First-principles data

Within GW (G0W0@LDA), hexagonal diamond Si in P63/mmc is found to have a calculated band gap of 1.03 eV. As measured, it has a band gap of 1.2 eV (4-layer polytype, optical transmission). BiScO3 in P3m1 was studied in DFT (PBE) (remark: doubtful: it includes the strain energy of another functional's geometry), where its heat of formation equals -2.19 eV per atom. C5NbSi4 in P3m1 was studied in DFT (PBEsol), where its volumetric mass density equals 3.987 g/cm3, its mean nearest-neighbour (NN) spacing equals 1.910 angstrom, its a equals 3.118 angstrom, its c-axis lattice parameter equals 13.13 angstrom and its average nearest-neighbor distance at the 4-coordinate Nb site equals 2.066 angstrom. Al3As5Ga2 in R3m was studied in DFT-LDA, where its electron effective mass m* equals 0.05 m_0.